According to SevenNet-0 (machine-learned potential), ZrB₁₂ (No. 225) has a cell volume per atom of 8 A^3/atom. When it is measured, the volume is 7.82 Å³/atom (293 K, diffraction).